Simulation summary

PET-OMat-S (machine-learned potential) gives Bi2NdLa (R-3m, rhombohedral) (under biaxial strain of +3% in the (0001) plane) a mean atomic volume of 37 Å³ per atom.
GGA-PBEsol gives ZrHfBa2O6 (P4/mmm, tetragonal) (under biaxial strain of -0.8% in the (110) plane) a mean atomic volume of 14 Å³ per atom.
GGA-PBEsol gives Cd5MgTe6 (P3m1, trigonal) a mean atomic volume of 34 Å³ per atom.
MACE-MPA-0 (machine-learned potential) gives In2O3 (C2/m, monoclinic) a mean atomic volume of 14 Å³ per atom. Experimentally, In2O3 (R-3c) has a volume of 12.61 Å³/atom (diffraction).